DFT results

At the r²SCAN+rVV10 level, CsPbInSe3 (Cmcm) shows a ρ_calc of 5.63 g/cm^3, an energy above the lowest-energy combination of other phases of 59 meV/atom and a cohesive energy (E_coh) of 3.38 eV atom⁻¹.

According to r2SCAN, MnC3S (C2/m) has a formation enthalpy of -0.39 eV atom⁻¹.

At the r2SCAN level, Ca3AlN3 (Cmcm) (spin polarisation off) shows a volume of 15.7 Å³ per atom.

At the PBE level, potassium triiodide (KI3) (C2/m) shows a calculated VBM–CBM gap of 1.36 eV.

According to r²SCAN+D4, arsenic(III) oxide (As2O3) (C2) has a net magnetic moment μ of 0.00 μB/atom.

At the r²SCAN+U level, Sr2NbMoO6 (P21/c) shows a formation enthalpy of -3.03 eV atom⁻¹.

According to r2SCAN, Ca2Pd2Zn (Immm) has a formation enthalpy of -0.70 eV atom⁻¹.

According to r²SCAN+rVV10, wurtz-stannite Ag2HgGeS4 has a G of 14 GPa and a modulus of elasticity in tension of 39 GPa.

At the PBE level, Hf2Ni (I4/mcm) shows a net magnetic moment μ of 0.00 μB/atom.

At the r²SCAN+rVV10 level, AgSiBO4 (R-3m) shows a volume of 11.4 Å³ per atom.

According to r2SCAN, BeAlBC2 (P2/m) has a ρ_calc of 3.25 g/cm^3, an energy above the lowest-energy combination of other phases of 152 meV/atom and a cohesive energy (E_coh) of 5.82 eV atom⁻¹.

In the lab, LuPO4 (I41/amd) shows a band gap of 8.27 eV (approximate). At the HSE06 level, lutetium phosphate (LuPO4) (I41/a) shows a calculated VBM–CBM gap of 7.86 eV.

At the PBE level, OsPTe (P21/c) (spin polarisation off) shows a volume of 19.1 Å³ per atom.

According to r2SCAN, Mg5Pb (R-3m) has a net magnetic moment μ of 0.00 μB/atom.

According to HSE06, KHfReO6 (P4/nmm) has a calculated VBM–CBM gap of 2.33 eV.

According to HSE06, NaPS3 (P21) has a calculated smallest direct band-gap energy Eg,dir of 4.12 eV and a ρ_calc of 2.02 g/cm^3.

According to HSE06, Hg2MnTeO6 (R-3) has a formation enthalpy of -0.91 eV atom⁻¹.

At the HSEsol level, Cs2CuBi (Cmcm) shows a calculated smallest direct band-gap energy Eg,dir of 1.43 eV, a ρ_calc of 5.49 g/cm^3 and an energy above the lowest-energy combination of other phases of 33 meV/atom.

According to r²SCAN+rVV10, Se2Br (Cm) has a ρ_calc of 4.05 g/cm^3, an energy above the lowest-energy combination of other phases of 109 meV/atom and a cohesive energy (E_coh) of 2.25 eV atom⁻¹.

According to r2SCAN, LaRhC2 (P41) has a net magnetic moment μ of 0.00 μB/atom.

In the lab, CuZn2GaS4 (I-42m) shows a volume of 19.03 Å³/atom (299 K, diffraction). At the r²SCAN+rVV10 level, CuZn2GaS4 (I-42m) shows a volume of 18.9 Å³ per atom.

According to PBE, LaPt3Be2 (P6/mmm) has a ρ_calc of 12.96 g/cm^3, an energy above the lowest-energy combination of other phases of -77 meV/atom, a cohesive energy (E_coh) of 5.67 eV atom⁻¹ and a N(EF) of 0.34 per eV per atom.

According to PBE, Li3Tl (Fm-3m) has a ρ_calc of 5.03 g/cm^3, an energy above the lowest-energy combination of other phases of -11 meV/atom, a cohesive energy (E_coh) of 1.94 eV atom⁻¹ and a N(EF) of 0.39 per eV per atom.

According to r2SCAN, Ti2MoPb (P42/mmc) has a volume of 17.9 Å³ per atom.

At the r²SCAN+rVV10 level, CsMnAuSe2 (Cmme) shows a net magnetic moment μ of 0.00 μB/atom.

At the r2SCAN level, Ti2CuSb3 (P-4m2) shows a G of 54 GPa and a modulus of elasticity in tension of 137 GPa.

At the r2SCAN level, CsCu3O2 (C2/c) shows a ρ_calc of 4.53 g/cm^3 and a cohesive energy (E_coh) of 3.80 eV atom⁻¹.

According to r2SCAN, NbB3 (P63/mmc) has a volume of 9.9 Å³ per atom.

At the r²SCAN linear response, mean field level, MnCoSi (P-62m) (transition: Curie) shows a linear-response mean-field estimate of the Curie point of 1523 K.

According to vdW-DF-cx, Sm(OH)S·H2O (Pm) has a ρ_calc of 4.59 g/cm^3.

At the r²SCAN+U level, MnCrI4 (P-1) shows a ρ_calc of 4.73 g/cm^3 and an energy above the lowest-energy combination of other phases of 9 meV/atom.

According to r²SCAN+rVV10, Ta3PoI5 (P-1) has a ρ_calc of 7.87 g/cm^3, an energy above the lowest-energy combination of other phases of 59 meV/atom and a cohesive energy (E_coh) of 4.26 eV atom⁻¹.